Compound & Space group & Case & Theory & Remark & Result & measured \\
\hline
NaMgAs & P4/nmm & - & PET-MAD-S 1.6 (machine-learned potential) & - & c44 17.61 GPa; polycrystalline Poisson's ratio ν (Hill average) 0.229; vL (polycrystal) 4.845 km/s; shear sound speed (polycrystalline) 2.872 km/s; θD from elastic constants 334.3 K & - \\
SnGe3S4 & C2/m & -3% biaxial strain in the (001) plane, other dimensions held & DFT-LDA & - & strain energy per atom 22.24 meV per atom; average in-plane stress (σxx + σyy)/2 (tensile > 0) -5.987 GPa & - \\
CuGaS2 & P3m1 & -1.5% biaxial strain in the (0001) plane & DFT (PBE) & - & density of states within about 0.2 eV of the Fermi energy 0.126 states/eV per atom; average in-plane stress (σxx + σyy)/2 (tensile > 0) -2.126 GPa & - \\
Fe3NiB2 & Fmm2 & -3% uniaxial strain along [001] & DFT (PBEsol) & - & density of states within about 0.2 eV of the Fermi energy 0.762 states/eV per atom; spin polarization near EF -22.90 %; largest on-site spin moment 1.990 Bohr magnetons; uniaxial stress (+ tensile, − compressive) -10.40 GPa & - \\
rhombohedral Cd₃Mg₄S₄Se₃ & R3m & under biaxial strain of +2.4% in the (112̄0) plane, other dimensions fixed & DFT-LDA & - & calculated Eg^dir 1.053 eV & - \\
tetragonal C₂GaMgSc & P4̄m2 & - & SevenNet-0 (machine-learned potential) & - & ΔEf 0.37 eV atom⁻¹ & - \\
orthorhombic ordered CdS₀.₅Se₀.₅ & Pmn2₁ & - & DFT (PBEsol) & doubtful & static k value 10.6 & - \\
LiFeH4 & Cmmm & - & WC & - & ΔEf 0.03 eV atom⁻¹ & - \\
Pt2Cu & I4/mmm & - & RPBE & - & density of states within about 0.2 eV of the Fermi energy 1.186 states/eV per atom; mean Fermi speed 3.535 10⁵ m/s & - \\
trigonal CdI₄Pb & P3m1 & under biaxial strain of +3.6% in the (0001) plane & PBE+D3(BJ) & - & volume 40.0 Å³/atom & - \\
cubic Fe₄GeMgO₈ & F4̄3m & moments aligned ferromagnetically & DFT (PBEsol) & - & lattice parameter a 8.398 Å; mass density 5.027 g/cc; mean nearest-neighbour distance 1.910 Å & - \\
AuScF4 & R-3m & - & DFT (PBE) & - & c11 112.0 GPa; c12 85.70 GPa; c13 66.79 GPa; c33 125.3 GPa; c44 -20.69 GPa & - \\
costibite cobalt antimony sulfide & Pmn2₁ & under biaxial strain of -3% in the (100) plane, other dimensions fixed & DFT (PBEsol) & - & strain energy per atom 33.32 meV per atom; average in-plane stress (σxx + σyy)/2 (tensile > 0) -11.45 GPa & - \\
hexagonal cesium magnesium chloride & P6₃/mmc & under biaxial strain of -0.5% in the (0001) plane & PBEsol+D3(BJ) & - & calculated band-gap energy 5.47 eV & unstrained CsMgCl3 (P63/mmc): band gap 8.5 eV \\
Na2CO3 & C2/m & - & mBJ & doubtful & hole effective mass (harmonic mean over directions) 4.342 m_0 & - \\
tetragonal Ga₆LiPd & P4/mmm & - & MACE-MPA-0 (machine-learned potential) & doubtful: it relaxed to a cell whose proportions differ from the given one's by over 8% & ΔEf -0.26 eV atom⁻¹ & - \\